Simulation summary

cubic ordered In0.75Ga0.25P (space group I-43m, cubic) by HSEsol → computed band gap 0.0 eV [experiment: In0.75Ga0.25P (P63mc): band gap = 1.6 eV (nanostructure, 10 K, photoluminescence assigned to band-to-band emission)]
Ba2TiO4 (space group I4/mmm) by HSE06 → computed band gap 3.2 eV
cubic CsSrI3 (cesium strontium iodide) (space group Pm-3m, cubic) by AM05 → computed band gap 3.9 eV
tetragonal BaPbZr2O6 (space group I-42m, tetragonal) by HSE06@PBE → computed band gap 4.6 eV
B2 MgAg (space group Pm-3m, cubic) by PBE+D3(BJ) → computed band gap 0.0 eV [experiment: band gap = 0 eV (metallic, no gap)]
monoclinic Cd4ZnHgTe6 (space group Pm, monoclinic), +1.5% [010] uniaxial strain by r²SCAN → computed band gap 0.8 eV
WMoS2Te2, nanosheet, strained +3% along both in-plane axes by HSE06@PBE → computed band gap 1.3 eV
tetragonal ordered Sc0.8In0.2N (space group I4/mmm, tetragonal) by r²SCAN → computed band gap 0.6 eV
hexagonal ordered AlSe0.5S0.5 (space group P-6m2, hexagonal) by HSE06@PBE → computed band gap 2.0 eV
B1 cesium fluoride by GW (G₀W₀@PBE) → computed band gap 8.3 eV [experiment: band gap = 10.0 eV]
AlNbO4 (space group Imm2), +3% biaxial strain in the (001) plane by GLLB-SC → computed band gap 6.3 eV
trigonal LaYSc2O6 (space group P-3m1, trigonal) by AM05 → computed band gap 3.3 eV
monoclinic Bi2Sb2SeTe5 (space group Cm, monoclinic) by LAK → computed band gap 0.3 eV
rhombohedral InBN2 (space group R-3m, rhombohedral) by HSE06@PBE → computed band gap 1.1 eV
rhombohedral Hf2Ta3V2C7 (space group R3m, rhombohedral), +1.2% equibiaxial strain in (0001) by PBEsol → computed band gap 0.0 eV
monoclinic CuSbCl4 (space group C2/m, monoclinic) by PBEsol0 → computed band gap 2.8 eV